Calculated properties

* rhombohedral Al7P2As5 (R3m, rhombohedral), -1% biaxial strain parallel to (0001): DFT-LDA hole effective mass (harmonic mean over directions) 0.267 m_e
* GeGaSbS4 (I-4m2): PET-OMAD-S (machine-learned potential) (remark: without LO-TO splitting) highest Γ-point phonon frequency 243 1/cm
* beta′-NbRu: GGA-PBEsol lowest zone-centre optic mode frequency (negative when imaginary) 138.0 1/cm
* WMoB4 (R-3m): DFT-LDA (remark: doubtful: it includes the strain energy of another functional's geometry) ΔEf -0.4 eV atom⁻¹
* TiO2, sheet: r2SCAN meta-GGA mean in-plane stiffness (2D Young's modulus) 167.4 N/m
* β-InSe (P63/mmc): MACE-MPA-0+D3(BJ) (machine-learned potential) modulus of rigidity (Hill average) 14.24 GPa, Hill-averaged Young's modulus 36.85 GPa, elastic tensor component C11 66.49 GPa, elastic tensor component C12 26.20 GPa, elastic tensor component C13 11.87 GPa, elastic tensor component C33 45.28 GPa
* cubic Co3InN (Pm-3m, cubic): GGA-PBE ρ_calc 8.909 g/cc, average nearest-neighbour interatomic distance 2.083 Å, cell length a 3.848 Å, mean bond length between the Co site and its 2 nearest neighbours 1.924 Å; vs experiment: a = 3.854 Å (powder diffraction)
* tetragonal CdZnC4N4S4 (I-4, tetragonal), +1.2% biaxial strain parallel to (001): GGA-PBEsol total energy per atom referenced to zero strain 0.299 meV atom⁻¹, average in-plane normal stress (+ tensile, − compressive) 0.208 GPa
* MgZnO2 (R3m), at 0.5 GPa: GGA-PBEsol (remark: without LO-TO splitting) highest Γ-point phonon frequency 545 1/cm
* LiH (Fm-3m): GGA-PBEsol ρ_calc 0.842 g/cc, average nearest-neighbour interatomic distance 1.986 Å, cell length a 3.973 Å, mean bond length between the Li site and its 6 nearest neighbours 1.986 Å; vs experiment: density 783 kg/m³ (298 K, 7Li isotope), a = 4.09 Å (cF8)
* tetragonal ZrSiC2 (P4/mmm, tetragonal): GGA-PBEsol ⟨ρλ⟩ (orientational average) 14.05 10⁻¹⁶ Ω m², ab-plane ρ × λ 16.44 10⁻¹⁶ Ω m², ρλ figure of merit for c-axis transport 10.88 10⁻¹⁶ Ω m², Hill-averaged Poisson ratio 0.232, longitudinal wave speed cL in a polycrystal 8.470 km/s, shear sound speed (polycrystalline) 5.004 km/s
* tetragonal Sr2ZrTiO6 (P4/mmm, tetragonal), external pressure of 6 GPa: HSE03 theoretical energy gap 3.2 eV
* trigonal MgZnTe2 (P3m1, trigonal), -0.8% biaxial strain parallel to (0001): HSE03 theoretical smallest valence-to-conduction band gap at the same k-point 2.081 eV
* monoclinic SiGe (Cm, monoclinic), (010) plane strained biaxially by +1.6%, remaining dimensions unchanged: MACE-MPA-0 (machine-learned potential) total energy per atom referenced to zero strain 6.261 meV atom⁻¹, average in-plane normal stress (+ tensile, − compressive) 2.770 GPa
* cubic Ni2MnGa (Fm-3m, cubic), +4.5% biaxial strain parallel to (111): MACE-MPA-0 (machine-learned potential) total energy per atom referenced to zero strain 49.40 meV atom⁻¹, average in-plane normal stress (+ tensile, − compressive) 12.97 GPa
* monoclinic Pb2Ge2Se3Te3 (Cm, monoclinic), +3% strain applied along the [010] axis: PET-OMat-S (machine-learned potential) total energy per atom referenced to zero strain 1.673 meV atom⁻¹, uniaxial stress σ (positive in tension) 0.625 GPa